Nb2IrPd (space group #123) by GGA-PBEsol → resistivity times mean free path, ρλ (mean over directions) 6.696 10⁻¹⁶ Ω m², resistivity times mean free path, ρλ (in the basal plane) 5.959 10⁻¹⁶ Ω m², resistivity times mean free path, ρλ (along c) 8.894 10⁻¹⁶ Ω m², Poisson's ratio (Hill average) 0.310, longitudinal speed of sound in a polycrystal 5.438 km/s, transverse speed of sound in a polycrystal 2.852 km/s
Al3B2P3As2 (space group R3m) by LDA (remark: doubtful: the gap is so narrow that the bands may be inverted) → electron effective mass 0.35 electron masses
Cs2NaTaTe2Se2 (space group #5) by GGA-PBEsol → electron effective mass 0.82 electron masses
Ag2AuIn (space group P4/mmm) by GGA-PBEsol → density of states within about 0.4 eV of the Fermi level 0.295 states/eV per atom, highest zone-centre vibration of the computed cell 164.6 cm⁻¹
BaLiIn3 (space group #119) by r²SCAN → volume 29.0 Å³ per atom
Ca3GeO (space group #74) by GGA-PBEsol → formation energy -1.63 eV per atom
Cu2HgBrCl2I (space group P1) by HSE (remark: without LO-TO splitting) → highest zone-center phonon 215 cm⁻¹
CsLiZnO2 (space group #119) by r²SCAN → static dielectric constant 12.9
Ba2CaSeO6 (space group #225) by PET-OMAD-S (machine-learned potential) → volume 13.6 Å³ per atom
TiGeO4 (space group #65) by GGA-PBEsol → theoretical smallest direct gap 1.248 eV
Zn2GeO4 (space group #55) by optB86b-vdW → theoretical band gap 1.69 eV; vs experimental value: Zn2GeO4 (willemite, R-3): band gap 4.6 eV
N (space group #136), at 2 GPa by rVV10 (remark: doubtful: two programs disagree under rVV10) → volume 15.7 Å³ per atom
CO2 (space group #166), at 6 GPa by LDA → lowest optical phonon at the zone centre (negative if imaginary) 262.8 cm⁻¹
SrCuGe3 (space group I4mm) by r²SCAN (remark: without LO-TO splitting) → highest zone-center phonon 219 cm⁻¹
Sn5GeSi4C2 (space group #8), -2% (001) biaxial strain by r²SCAN → lowest optical phonon at the zone centre (negative if imaginary) 59.32 cm⁻¹
Ni2AuIn (space group P4/mmm) by r²SCAN → volume 14.4 Å³ per atom
BeHg2Te3 (space group #36) by GGA-PBEsol → formation energy -0.20 eV per atom
Ti3GaN4 (space group #221) by r²SCAN → density of states within about 0.4 eV of the Fermi level 0.438 states/eV per atom, shear modulus (Hill average) 145.7 GPa, Young's modulus (Hill average) 369.4 GPa, highest zone-centre vibration of the computed cell 549.6 cm⁻¹, energy of mixing from GaN and TiN in the Fm-3m structure 120.5 meV/atom, Poisson's ratio (Hill average) 0.268
YMoN3 (space group #40), +0.75% (010) biaxial strain by HSE → theoretical band gap 1.99 eV
Y3PtGa3Si2 (space group P-62m) by r²SCAN → resistivity from phonons at 300 K (in the basal plane) 59.22 μΩ cm, resistivity from phonons at 300 K (along c) 72.59 μΩ cm, electron-phonon coupling constant λ 0.764, electrons' mean free path at 300 K 4.189 nm
PbHg3S4 (space group #121) by WC → theoretical band gap 1.01 eV
SnGe3C2 (space group P3m1) by GGA-PBEsol → bulk modulus 99 GPa
ZrO2 (space group P42/nmc) by HSE06+BSE → refractive index at 589 nm with excitons 2.321; vs experimental value: ZrO2 (tetragonal, P42/nmc): refractive index 2.05 (film, visible region, approximate)
HfTiHg (space group #129) by GGA-PBEsol → density of states within about 0.2 eV of the Fermi level 1.071 states/eV per atom, shear modulus (Hill average) 33.46 GPa, Young's modulus (Hill average) 91.43 GPa, elastic constant C11 136.2 GPa, elastic constant C12 112.3 GPa, elastic constant C13 99.31 GPa
geikielite (MgTiO3) by LDA+U → theoretical smallest direct gap 4.038 eV; vs experimental value: band gap 3.7 eV (geikielite)
Ca6Mg3AgAu2 (space group #65) by r²SCAN → density of states within about 0.4 eV of the Fermi level 0.696 states/eV per atom, shear modulus (Hill average) 16.37 GPa, Young's modulus (Hill average) 42.21 GPa, highest zone-centre vibration of the computed cell 196.6 cm⁻¹, energy of mixing from Ca2MgAu and Ca2MgAg in the P4/mmm structure -1.188 meV/atom, Poisson's ratio (Hill average) 0.290
NbHfB2 (space group #38), in the unit cell of NbWB2 by r²SCAN → electron-phonon coupling constant λ 0.288, electrons' mean free path at 300 K 12.59 nm
zinc-blende SrO (space group F-43m) by r²SCAN (remark: without LO-TO splitting) → highest zone-center phonon 325 cm⁻¹; vs experimental value: SrO (Fm-3m): highest zone-centre phonon 227 cm⁻¹ (infrared dielectric response)
InAl2NP2 (space group #119), -3% strain applied along the [001] axis by HSE → theoretical band gap 1.33 eV
Ti6CN5 (space group #162) by vdW-DF-cx (remark: doubtful: it includes the strain energy of another functional's geometry) → formation energy -1.88 eV per atom
Ga4BSb5 (space group #160) by optB86b-vdW → density of states within about 0.2 eV of the Fermi level 0.038 states/eV per atom
Y2Au2Te (space group #187) by HSEsol → volume 25.9 Å³ per atom